Calculations on Co_5 on clean β-Mo₂N(001) (unreacted with the surface) with r2SCAN+rVV10 (remark: this method missed its lab check; rests on an intact structure that is metastable against reacting with the surface; the program warned about an electronic state; the slab's magnetism may be an artefact) yield an energy of the heaped or upright form less the flat-lying form of 0.26 eV. Calculations on gaseous Al(NMe2)2 (name: bis(dimethylamido)aluminium) with binary-encounter-Bethe (BEB) theory on Hartree-Fock orbitals with an ωB97M-V threshold (remark: not checked against measurements) yield a σ_ion (total, electron impact, 50 eV) of 17.7 Å², a σ_ion (total, electron impact, 70 eV) of 18.7 Å², a σ_ion (total, electron impact, 100 eV) of 18.0 Å², a σ_ion (total, electron impact, 200 eV) of 14.2 Å², a σ_ion (total, electron impact, 500 eV) of 8.24 Å² and a σ_ion (total, electron impact, 1000 eV) of 4.98 Å². With r2SCAN+rVV10, we obtain for tetragonal P42/nmc Hf₀.₅Zr₀.₅O₂ with Be substituting 3.12% of the cation sites and charge-compensating vacancies on 1.56% of the O sites (clamped to the polar phase's (001) plane at -2% biaxial strain, in its own lowest orientation, one quasi-random Zr16Hf15BeO63 cell) a cell volume normalized per cation site of 32.41 Å^3 and a σ_in-plane, mean (+ tensile, − compressive) of -8.2 GPa. Calculations on D022 TaNi3 (I4/mmm) with RPBE yield a lattice parameter a of 3.665 Å and a c of 7.553 Å. As measured, it has a = 3.627, c = 7.455 Å (diffraction). Calculations on an untwisted (0°) GaSe bilayer with AbbA BccB interlayer registry (sites lettered from the bottom, anions in capitals, doped by two symmetric gates, carriers at 300 K, atoms held fixed) with DFT (LDA) (remark: not checked against measurements) yield a fraction of free carriers localised on layer 1 from the bottom at a hole concentration of 3×10¹³ cm⁻² of 0.49, a fraction of free carriers localised on layer 2 from the bottom at a hole concentration of 3×10¹³ cm⁻² of 0.51, a fraction of free carriers localised on layer 1 from the bottom at a hole concentration of 1×10¹³ cm⁻² of 0.49, a fraction of free carriers localised on layer 2 from the bottom at a hole concentration of 1×10¹³ cm⁻² of 0.51, a fraction of free carriers localised on layer 1 from the bottom at a hole concentration of 0.3×10¹³ cm⁻² of 0.49 and a fraction of free carriers localised on layer 2 from the bottom at a hole concentration of 0.3×10¹³ cm⁻² of 0.51. Calculations on a Ge dangling bond back-bonded to three Ge atoms near the HfO₂/Ge(001) interface (0.7 Å into the Ge from interface 2, the lower (001) face of Ge against HfO2, total charge 0, reaction: Ge• + H2 → Ge-H + H) with HISS (remark: one path at one site in one model; the released atom ends up bonded, not free; an end point may not be fully relaxed; may include a change elsewhere in the stack; more than one step, with one saddle converged; not checked against measurements) yield an apparent reaction barrier measured from the isolated neutral dangling bond and gaseous H₂ of 1.21 eV. With hybrid DFT (HSE06), we obtain for a C dangling bond (backed by three Si, a C adatom over a second-layer C) with added H near the interface of SiO2 on the polar faces of 4H-SiC (model 2) (0.4 Å into the amorphous SiO2 from interface 1, the Si face, (0001), of 4H-SiC against SiO2) (remark: one site in one model; the defect moves or rebonds away from this site) a total spin magnetization in charge state +1 of 1 μB and a maximum Hirshfeld spin moment on a single atom (Si), charge state +1 of 0.53 μB. With RPBE-D3//r2SCAN+rVV10, we obtain for Ta(NMe2)5 adsorbed on bare rutile TiO2(110) (coverage 0.87 per nm², intact) (remark: not checked against measurements; the gap nearly closes, so it's sensitive to the cell and method; depends on the slab's thickness) a ΔE_ads (negative means binding) of -1.21 eV. Calculations on the reaction Al-O + H2O → Al-OH + H-O of one molecule with one Al-O bond in a-MgAl₂O₄ (at one 1.78 Å bond picked as typical, with the attacked Al bonded to 4 O, and the leaving O to 3 Al at angles of 112° and 117° to the bond, before the molecule comes) with r2SCAN+rVV10 (remark: a learned potential made the glass) yield a net charge on the attacked Al by Bader partitioning of 2.49 e and an atoms-in-molecules (AIM) net charge of the leaving oxygen of -1.68 e. With RPBE on r2SCAN geometries, we obtain for Ga substituting for Cu at the unstable stacking fault for 1/6[112̄] slip on (111) in cubic Cu (Fm3̄m) (remark: not checked against measurements) a ΔE_seg (site adjacent to the fault plane, nearest position, negative = segregation favored) of -0.043 eV. With transition-state theory on HSE06-D3(BJ)//r2SCAN+rVV10, we obtain for the reaction OH* + Si(nBu)(OH)3 → C4H11O3Si* + H2O (Si(nBu)(OH)3 = butyltrihydroxysilane) on methylated amorphous SiO2 (a model of SiOCH), with 2.8 Si-CH3 and 1.4 OH per nm² (1.45 nm² cell, gas at 10 Pa) (remark: r2SCAN+rVV10 missed its lab check on sticking probabilities; one patch of a glass that a learned potential made; the slab may have a lower form; with estimated vibrations) a log10(k/s⁻¹) from the adsorbed state at 250 °C of -1.5. Calculations on the second transition state in the aqueous cleavage of the Si-O bond of SiH3-OSiH3 (a cluster model of hydrogen silsesquioxane) by water (3 further explicit waters, in pure water, associative path; at this point: Si-O breaks and 2 H transfers) with B3LYP-D4/C-PCM yield a Si–O distance to the leaving group of 1.905 Å and a magnitude of the unstable-mode frequency of 471 cm-1.